Computed values

* GaIn$_2$LuN$_4$ in No. 156: PBEsol (remark: doubtful: two programs disagree under PBEsol) mean electronic relative permittivity 7.532, long-wavelength refractive index (mean over directions) 2.744
* BiYLu$_2$O$_6$ in No. 146, on the lattice of Lu2BiSbO6: AK13 mean electronic relative permittivity 3.981, long-wavelength refractive index (mean over directions) 1.995, birefringence (extraordinary less ordinary index) -0.046
* AlAgSeS in No. 9: r2SCAN mean electronic relative permittivity 5.682, long-wavelength refractive index (mean over directions) 2.384
* MgPo in No. 216: PBEsol (remark: doubtful) mean electronic relative permittivity 7.173, long-wavelength refractive index (mean over directions) 2.678
* GaIn$_2$AlO$_4$F$_4$ in No. 8: PBEsol mean electronic relative permittivity 3.179, long-wavelength refractive index (mean over directions) 1.783
* Zn$_2$Cu$_4$Si$_2$Se$_5$S$_3$ in No. 1, +2.25% shear strain between [001] and [100]: PBEsol (remark: doubtful) mean electronic relative permittivity 8.783, long-wavelength refractive index (mean over directions) 2.964
* wurtsalt ZrZnN$_2$: r2SCAN+D3(BJ)-ATM mean electronic relative permittivity 7.932, long-wavelength refractive index (mean over directions) 2.816, birefringence (extraordinary less ordinary index) -0.288
* CdZn$_3$Be$_2$S$_4$Te$_2$ in No. 1: PBEsol mean electronic relative permittivity 6.993, long-wavelength refractive index (mean over directions) 2.644
* Ga$_2$Zn$_3$CdAg$_2$S$_8$ in No. 1: PBEsol mean electronic relative permittivity 6.653, long-wavelength refractive index (mean over directions) 2.579
* Al$_4$AsSb$_3$ in No. 121: PBEsol (remark: doubtful) mean electronic relative permittivity 11.59, mean lattice thermal conductivity at 300 K 29.14 W/(m K), lattice thermal conductivity across the c axis at 300 K 30.60 W/(m K), lattice thermal conductivity along the c axis at 300 K 26.23 W/(m K), mean lattice thermal conductivity at 300 K with a single isotope of each element 29.64 W/(m K), long-wavelength refractive index (mean over directions) 3.404
* HgMg$_3$S$_2$Se$_2$ in No. 160: PBEsol (remark: doubtful) mean electronic relative permittivity 5.704, long-wavelength refractive index (mean over directions) 2.388
* KO$_2$Cl in No. 63: AK13 mean electronic relative permittivity 2.236, long-wavelength refractive index (mean over directions) 1.495
* n = 2 Ruddlesden–Popper Ti$_2$Sr$_3$O$_7$: AK13 mean electronic relative permittivity 4.867, long-wavelength refractive index (mean over directions) 2.206, birefringence (extraordinary less ordinary index) -0.050; vs experiment: electronic permittivity = 4.7 (powder, infrared reflectivity fit)
* Pt$_2$IBr$_3$ in No. 1: r2SCAN mean electronic relative permittivity 6.317, long-wavelength refractive index (mean over directions) 2.513
* TaLiO$_3$ in No. 221: r2SCAN mean electronic relative permittivity 4.685, long-wavelength refractive index (mean over directions) 2.164, birefringence (extraordinary less ordinary index) 0.000; vs experiment: TaLiO3 (R3c): electronic permittivity = 4.5 (single crystal, in the basal plane, 300 K, infrared reflectivity fit), refractive index = 2.175 (single crystal, at 589 nm), size of the birefringence = 0.002 (stoichiometric, negative sign)
* TlCaSbBr$_6$ in No. 149: r2SCAN mean electronic relative permittivity 3.889, long-wavelength refractive index (mean over directions) 1.972
* CaGe2Te3 in Immm: PBEsol (remark: doubtful) mean electronic relative permittivity 29.91, long-wavelength refractive index (mean over directions) 5.469
* Au$_2$Cs$_4$PSb in No. 38: PBEsol (remark: doubtful) mean electronic relative permittivity 7.409, long-wavelength refractive index (mean over directions) 2.722
* ordered Rb1.5K0.5Po in P-4m2: r2SCAN+D3(BJ)-ATM mean electronic relative permittivity 3.528, long-wavelength refractive index (mean over directions) 1.878
* SrH$_4$O$_2$BrCl in No. 8: r2SCAN mean electronic relative permittivity 2.357, long-wavelength refractive index (mean over directions) 1.535
* CsRbNaAlH6 in F-43m, +1% biaxial strain in the (001) plane: HLE16 mean electronic relative permittivity 2.883, long-wavelength refractive index (mean over directions) 1.698, birefringence (extraordinary less ordinary index) -0.004
* SrSeF$_6$ in No. 12: AM05 mean electronic relative permittivity 2.232, long-wavelength refractive index (mean over directions) 1.494
* Sr3CaS3O in P4/mmm: SG4 mean electronic relative permittivity 4.881, long-wavelength refractive index (mean over directions) 2.209, birefringence (extraordinary less ordinary index) 0.001
* RhAuO$_2$ in No. 194: PBEsol (remark: doubtful) mean electronic relative permittivity 15.71, mean lattice thermal conductivity at 300 K 59.82 W/(m K), lattice thermal conductivity across the c axis at 300 K 67.45 W/(m K), lattice thermal conductivity along the c axis at 300 K 44.55 W/(m K), mean lattice thermal conductivity at 300 K with a single isotope of each element 59.88 W/(m K), long-wavelength refractive index (mean over directions) 3.963
* scheelite VScO$_4$: r2SCAN mean electronic relative permittivity 5.529, long-wavelength refractive index (mean over directions) 2.351, birefringence (extraordinary less ordinary index) -0.165
* Zn$_4$RhSc in No. 216, +2.4% uniaxial strain along [001], other dimensions held: r2SCAN (remark: doubtful) mean electronic relative permittivity 28.41, long-wavelength refractive index (mean over directions) 5.330
* MgKRbGeO$_4$ in No. 82: r2SCAN mean electronic relative permittivity 2.694, long-wavelength refractive index (mean over directions) 1.641, birefringence (extraordinary less ordinary index) -0.013
* TiCdLiNaO$_4$ in No. 82, +3% biaxial strain in the (001) plane: r2SCAN+D3(BJ) mean electronic relative permittivity 3.402, long-wavelength refractive index (mean over directions) 1.844, birefringence (extraordinary less ordinary index) 0.024
* Cs$_2$SeF$_2$BrCl$_3$ in No. 42: r2SCAN+D3(BJ)-ATM mean electronic relative permittivity 3.078, long-wavelength refractive index (mean over directions) 1.754
* Li$_2$KP in No. 166: PBEsol (remark: doubtful) mean electronic relative permittivity 5.935, mean lattice thermal conductivity at 300 K 2.802 W/(m K), lattice thermal conductivity across the c axis at 300 K 3.611 W/(m K), lattice thermal conductivity along the c axis at 300 K 1.184 W/(m K), mean lattice thermal conductivity at 300 K with a single isotope of each element 2.847 W/(m K), long-wavelength refractive index (mean over directions) 2.436
* CaIn2PbBr6 in R3: r2SCAN mean electronic relative permittivity 3.990, long-wavelength refractive index (mean over directions) 1.998, birefringence (extraordinary less ordinary index) -0.041
* Lu$_3$K$_3$Se$_2$S$_4$ in No. 12: PBEsol mean electronic relative permittivity 5.290, long-wavelength refractive index (mean over directions) 2.300